DFT results

compound & symmetry & case & functional & remark & result & measured \\
\hline
BeV$_2$Zn$_3$ & P6$_3$/mmc, No. 194 & - & DFT-PBE & - & a-axis lattice constant 4.872 Å; lattice constant c 7.537 Å & - \\
GaIn$_3$Se$_2$Te$_2$ & P3m1, No. 156 & - & PBE+D3(BJ) & - & a-axis lattice constant 4.114 Å; lattice constant c 16.95 Å; mass per unit volume 5.529 g/cm3; mean distance to the closest neighbouring atom 2.700 Å; shortest bond length from Ga to its first coordination sphere 2.625 Å; longest Ga–neighbour distance in the first coordination sphere 2.692 Å & - \\
HfZrMo4N6 & R3 & - & DFT-PBE & - & a-axis lattice constant 5.076 Å; lattice constant c 17.34 Å; mass per unit volume 9.498 g/cm3; mean distance to the closest neighbouring atom 2.207 Å; shortest bond length from Mo to its first coordination sphere 2.193 Å; longest Mo–neighbour distance in the first coordination sphere 2.244 Å & - \\
O$_4$TiV & Pc, No. 7 & - & DFT-PBEsol & - & a-axis lattice constant 5.414 Å; lattice parameter b 4.561 Å; lattice constant c 5.399 Å; mass per unit volume 4.480 g/cm3; mean distance to the closest neighbouring atom 1.855 Å; β (conventional cell) 115.2 deg & - \\
Ir$_7$Mn$_4$P$_6$ & I4/mmm, No. 139 & - & DFT-PBE & - & a-axis lattice constant 7.865 Å; lattice constant c 7.888 Å & - \\
LiCoF4 & P21/c & -1% uniaxial strain along [100] & DFT-PBE & not the ground state & a-axis lattice constant 5.450 Å; lattice parameter b 4.795 Å; lattice constant c 5.606 Å; mass per unit volume 3.518 g/cm3; mean distance to the closest neighbouring atom 1.920 Å; shortest bond length from Li to its first coordination sphere 2.003 Å & LiCoF4 (P21/c): a = 5.447, c = 5.54 Å (Guinier X-ray powder diffraction, on the paper's own axes) \\
Ge$_2$Pd$_5$PtSi & Pm, No. 6 & uniaxial [100] strain of +2% & DFT-PBE & - & a-axis lattice constant 6.774 Å; lattice parameter b 3.480 Å; lattice constant c 6.714 Å; mass per unit volume 10.90 g/cm3; mean distance to the closest neighbouring atom 2.503 Å; shortest bond length from Si to its first coordination sphere 2.502 Å & - \\
ordered Sn$_{0.625}$Si$_{0.375}$ & P1, No. 1 & biaxial ε$_∥$ = -0.8%, (001) plane & DFT-PBEsol & - & a-axis lattice constant 6.149 Å; lattice parameter b 6.439 Å; lattice constant c 6.516 Å; mass per unit volume 5.559 g/cm3; mean distance to the closest neighbouring atom 2.548 Å; shortest bond length from Sn to its first coordination sphere 2.588 Å & - \\
Ni3Zn4 & C2/m & - & DFT-PBEsol & - & a-axis lattice constant 10.52 Å; lattice parameter b 3.896 Å; lattice constant c 4.938 Å; mass per unit volume 7.667 g/cm3; mean distance to the closest neighbouring atom 2.358 Å; β (conventional cell) 110.5 deg & - \\
rhombohedral molybdenum disulfide & - & biaxial ε$_∥$ = +0.75%, (0001) plane & PBE+D3(BJ) & - & a-axis lattice constant 3.176 Å; lattice constant c 17.89 Å; mass per unit volume 5.104 g/cm3; mean distance to the closest neighbouring atom 2.404 Å; shortest bond length from S to its first coordination sphere 2.404 Å; longest S–neighbour distance in the first coordination sphere 2.405 Å & unstrained MoS2 (3R, R3m): density 5.0098 g/cm³ (single crystal); unstrained MoS2 (molybdenite-3R, R3m): a = 3.16, c = 18.45 Å \\
MoS$_3$SeW & P3m1, No. 156 & - & PBE+D3(BJ) & - & a-axis lattice constant 3.182 Å; lattice constant c 24.53 Å; mass per unit volume 7.026 g/cm3; mean distance to the closest neighbouring atom 2.426 Å; shortest bond length from W to its first coordination sphere 2.406 Å; longest W–neighbour distance in the first coordination sphere 2.526 Å & - \\
C$_7$NbTa$_6$ & R$\bar{3}$m, No. 166 & at 3 GPa & DFT-r2SCAN & - & a-axis lattice constant 3.152 Å; lattice constant c 54.03 Å; mass per unit volume 13.53 g/cm3; mean distance to the closest neighbouring atom 2.225 Å; shortest bond length from C to its first coordination sphere 2.215 Å; longest C–neighbour distance in the first coordination sphere 2.240 Å & - \\
ordered Mg$_{0.25}$Zn$_{0.75}$O & Amm2, No. 38 & uniaxial [010] strain of -2% & DFT-PBE & - & a-axis lattice constant 3.322 Å; lattice parameter b 7.770 Å; lattice constant c 7.930 Å; mass per unit volume 4.616 g/cm3; mean distance to the closest neighbouring atom 1.967 Å; shortest bond length from Zn to its first coordination sphere 1.968 Å & - \\
ordered Sc$_{0.75}$In$_{0.25}$N & R$\bar{3}$m, No. 166 & - & DFT-PBEsol & - & a-axis lattice constant 3.207 Å; lattice constant c 31.10 Å; mass per unit volume 5.499 g/cm3; mean distance to the closest neighbouring atom 2.246 Å; shortest bond length from N to its first coordination sphere 2.226 Å; longest N–neighbour distance in the first coordination sphere 2.305 Å & - \\
AlInPSb & P3m1, No. 156 & biaxial ε$_∥$ = +2.25%, (11$\bar{2}$0) plane & DFT-PBEsol & - & a-axis lattice constant 4.305 Å; lattice constant c 7.124 Å; mass per unit volume 4.359 g/cm3; mean distance to the closest neighbouring atom 2.515 Å; shortest bond length from Sb to its first coordination sphere 2.653 Å; longest Sb–neighbour distance in the first coordination sphere 2.865 Å & - \\
GaNV$_2$ & P6$_3$/mmc, No. 194 & uniaxial [0001] strain of -1% & DFT-PBE & - & a-axis lattice constant 2.935 Å; lattice constant c 12.64 Å; mass per unit volume 6.538 g/cm3; mean distance to the closest neighbouring atom 2.174 Å; shortest bond length from N to its first coordination sphere 2.000 Å; longest N–neighbour distance in the first coordination sphere 2.000 Å & unstrained GaNV2 (Cr2AlC type, P63/mmc): c = 12.93 Å \\
Ca2FeSbO6 & P21/m & at 4.5 GPa & DFT-PBE & not the ground state & a-axis lattice constant 5.456 Å; lattice parameter b 7.675 Å; lattice constant c 5.603 Å; mass per unit volume 5.007 g/cm3; mean distance to the closest neighbouring atom 2.051 Å; shortest bond length from Fe to its first coordination sphere 1.969 Å & - \\
AlAsGaN & R3m, No. 160 & - & DFT-PBE & - & a-axis lattice constant 3.549 Å; lattice constant c 18.25 Å; mass per unit volume 4.646 g/cm3; mean distance to the closest neighbouring atom 2.110 Å; shortest bond length from Ga to its first coordination sphere 1.997 Å; longest Ga–neighbour distance in the first coordination sphere 1.997 Å & - \\
Lu$_2$NbO$_8$Ta & P2, No. 3 & uniaxial [100] strain of -0.75% & DFT-PBE & - & a-axis lattice constant 5.061 Å; lattice parameter b 5.509 Å; lattice constant c 5.288 Å; mass per unit volume 8.511 g/cm3; mean distance to the closest neighbouring atom 1.976 Å; shortest bond length from Lu to its first coordination sphere 2.259 Å & - \\
LaLuO$_6$Y$_2$ & Pm, No. 6 & uniaxial [010] strain of -1% & DFT-r2SCAN & - & a-axis lattice constant 5.878 Å; lattice parameter b 3.635 Å; lattice constant c 6.584 Å; mass per unit volume 6.939 g/cm3; mean distance to the closest neighbouring atom 2.266 Å; shortest bond length from O to its first coordination sphere 2.167 Å & - \\
Cu2HgSiSe4 & I-4 & -2.4% biaxial strain in the (001) plane & DFT-PBE & - & a-axis lattice constant 5.574 Å; lattice constant c 11.81 Å; mass per unit volume 6.080 g/cm3; mean distance to the closest neighbouring atom 2.402 Å; shortest bond length from Si to its first coordination sphere 2.336 Å; longest Si–neighbour distance in the first coordination sphere 2.336 Å & unstrained Cu2HgSiSe4 (wurtz-stannite, Pmn21): density 6.248 g/cm³ (300 K, X-ray) \\
MgZnO2 & Cm & - & DFT-PBEsol & - & a-axis lattice constant 11.75 Å; lattice parameter b 3.267 Å; lattice constant c 7.616 Å; mass per unit volume 4.270 g/cm3; mean distance to the closest neighbouring atom 1.968 Å; β (conventional cell) 103.8 deg & - \\
Ni$_3$PdPt$_4$Si$_8$ & Pm, No. 6 & biaxial ε$_∥$ = -0.8%, (001) plane & DFT (LDA) & - & a-axis lattice constant 5.350 Å; lattice parameter b 3.427 Å; lattice constant c 11.71 Å; mass per unit volume 9.959 g/cm3; mean distance to the closest neighbouring atom 2.333 Å; shortest bond length from Ni to its first coordination sphere 2.273 Å & - \\
B$_4$MnTa & R3m, No. 160 & biaxial ε$_∥$ = +1%, (0001) plane & DFT-PBEsol & - & a-axis lattice constant 3.025 Å; lattice constant c 19.97 Å; mass per unit volume 8.785 g/cm3; mean distance to the closest neighbouring atom 1.915 Å; shortest bond length from B to its first coordination sphere 1.747 Å; longest B–neighbour distance in the first coordination sphere 2.036 Å & - \\